First-principles data

- GeBi2Te4 in R-3m, Br(Te) (3-fold site), 1 in every 16 substituted: LAK theoretical widest gap near the Fermi level 0.838 eV, theoretical gap between filled and empty levels 0.000 eV [experiment: undoped GeBi2Te4 (R-3m): band gap = 0.2 eV]
- B3P2N in Cmc21: LDA (remark: doubtful: it includes the strain energy of another functional's geometry) energy of mixing from BN and BP in the P63mc structure 272.6 meV/atom
- Sn2Si2Ge3C in R3m: PET-OMAD-S (machine-learned potential) elastic constant C44 31.48 GPa, highest zone-centre vibration of the computed cell 712.7 cm⁻¹
- Sn2MgO3(010) surface in P21/m, film thickness 8.0 Å: LAK electron affinity 3.08 eV
- In3PAs2(100) surface in Imm2, film thickness 8.5 Å: HSE06 theoretical smallest direct gap 1.715 eV [experiment: bulk In3PAs2 (alloy, F-43m): band gap = 0.7 eV (0 K, transmission edge and photoluminescence)]
- TiHfSe2Te2 in P2/m, freestanding sheet, N = 2 layers: PBE (remark: doubtful: the k-mesh, or the interpolation on it, may be too coarse) density of states within about 0.2 eV of the Fermi level 0.258 states/eV per atom
- LuY3O3S3 in Pm: MACE-MPA-0 (machine-learned potential) bulk modulus 60 GPa
- AlCo(10-10) surface in R-3m, film thickness 6.3 Å: PBE work function 4.28 eV
- tellurantimony (Sb2Te3), freestanding sheet, N = 2 layers: r2SCAN electron affinity 4.22 eV
- AlInPAs(11-20) surface in R3m, film thickness 8.2 Å: LAK (remark: doubtful: it includes the strain energy of another functional's geometry) surface energy 0.65 J/m²
- InGaAl2O6 in R3, Sn substituting for In, 1 in 4: PBE+D3(BJ) (remark: doubtful) net spin moment of the cell 0.481 μB, largest spin moment on one atom 0.129 μB
- MgZn3O4 in Pm, neutral Zn vacancy (site 1 of 3), 32-atom cell, from the pure elements: PBEsol+D3(BJ) (remark: doubtful: it includes the strain energy of another functional's geometry) formation energy 6.39 eV
- MgZn4O5 in Cm, neutral H interstitial, 30-atom cell, from the pure elements: PBE+D3(BJ) (remark: doubtful: it includes the strain energy of another functional's geometry) formation energy 1.39 eV
- HfSiO4 in I41/amd: LDA theoretical band gap 4.97 eV [experiment: HfSiO4 (amorphous): band gap = 6.0 eV]
- MoWSTe3 in P-3m1, Sb(Te) (site 1 of 3), 1 in every 18 substituted: rev-vdW-DF2 substitution energy 1.01 eV
- AlSc2N3(100) surface in C2/m, film thickness 4.6 Å: PBEsol work function 3.29 eV